Calculations on InFe3O6 in C2/m with PBE+U yield a calculated lowest unoccupied minus highest occupied band energy on the Brillouin-zone sampling grid (can exceed the band gap, 0 if smaller than 0.1 eV) of 1.95 eV.
Calculations on Mg2Cd3SeTe4 in Cm (+3% uniaxial strain along [010]) with DFT-PBEsol yield a calculated min. direct gap of 1.041 eV.
With CHGNet 0.3.0 (machine-learned potential), we obtain for CsLaNF in R3m (-3% uniaxial strain along [11-20]) a cell volume per atom of 23 Å^3/atom.
With MACE-MPA-0 (machine-learned potential), we obtain for InLiO in P4/mmm (biaxially strained by +0.5% in the (001) plane) an energy difference ΔE with respect to the unstrained lattice of 0.283 meV atom⁻¹ and a mean in-plane stress (negative in compression) of 0.657 GPa.
Calculations on CaSi in Fm-3m with MACE-MPA-0 (machine-learned potential) yield an E_f of 0.2 eV per atom. In experiments on CaSi (Cmcm), the formation enthalpy is -99.21 kJ/mol (powder, 298 K, Knudsen effusion mass spectrometry and microbalance).
With MACE-MPA-0 (machine-learned potential), we obtain for B2 MgY in Pm-3m a longitudinal sound velocity v_l (polycrystalline) of 4.861 km s⁻¹, an aggregate shear-wave velocity V_S of 2.867 km s⁻¹ and a θ_D from elastic constants of 313.0 K.
Calculations on ZnAl2O4 spinel in Fd-3m (+3% biaxial strain in the (001) plane) with DFT-PBE yield a cell volume per atom of 10 Å^3/atom. In the lab, unstrained ZnAl2O4 (Fd-3m) shows a volume of 9.44 Å³/atom (diffraction).
With SevenNet-0 (machine-learned potential), we obtain for Ge₈Si₃Sn₃ in Cm a K_0 of 50 GPa.